- ZnSn3O4 (space group P4mm): rev-vdW-DF2 calculated band gap E_g 0.8 eV
- AgSn₄ intermetallic (space group Ccce): v2-sregTM calculated band gap E_g 0.0 eV
- P4Se2S3 (space group C2/c): HSEsol calculated band gap E_g 1.2 eV
- potassium niobium nitride KNbN₂ (space group Fd3̄m): DD-r2SCANH calculated band gap E_g 2.8 eV
- Ni₃O₈SbZn₂ (space group R3̄m): optPBE-vdW (remark: not the ground state) calculated band gap E_g 0.0 eV
- Ca₂PtCuAl₄ intermetallic (space group Amm2), in the Ba₂PtCuAl₄ lattice: PBEsol+U+SOC calculated band gap E_g 0.0 eV
- La4PdO7 (space group C2/m), +1% uniaxial strain along [001], other dimensions held: hybrid DFT (HSE06) calculated band gap E_g 2.2 eV
- barium iron fluoride Ba₂FeF₆ (space group I4/mmm), AFM, alternating (110) planes: hybrid DFT (HSE06) calculated band gap E_g 4.3 eV
- C₉H₃BCl₄F₂N₂ (space group P1̄): DFT (LDA) calculated band gap E_g 1.4 eV
- Ba₂Br₂MgS₂ (space group I4/mmm): r2SCANh calculated band gap E_g 3.6 eV
- Sc₂Au intermetallic (space group I4/mmm): hybrid DFT (HSE06) calculated band gap E_g 0.0 eV
- In4Ga2Te3Se3 (space group P3m1), at 4 GPa: r2SCAN+D3(BJ) calculated band gap E_g 0.6 eV
- strontium palladium hydride SrPdH₆ (space group R3̄m): rMS-RPBEl calculated band gap E_g 2.5 eV
- MnIrO4 (space group Pmc21): DFT (LDA) calculated band gap E_g 0.0 eV
- β-Lu₂O₇Si₂: mBJ calculated band gap E_g 7.3 eV; vs experiment: optical gap 7.15 eV (10 K, exciton peak in synchrotron VUV luminescence excitation)
- Cu₂GeTe₄Zn (space group C2): HSE12s calculated band gap E_g 0.6 eV